tetragonal barium lanthanum zinc oxide (BaLa₂ZnO₅) in I4/mcm, #140 | RPBE | total (electronic + ionic) dielectric constant: 55; vs expt.: static permittivity 20.3 (polycrystal, microwave dielectric measurement)
tetragonal Sr₂CuO₂Cl₂ (strontium copper oxychloride) in I4/mmm, #139, single point on the r2SCAN geometry | r2SCAN with independent particles and HSE06's gap, at 589 nm | optical refractive index: 2.06 | linear birefringence: 0.356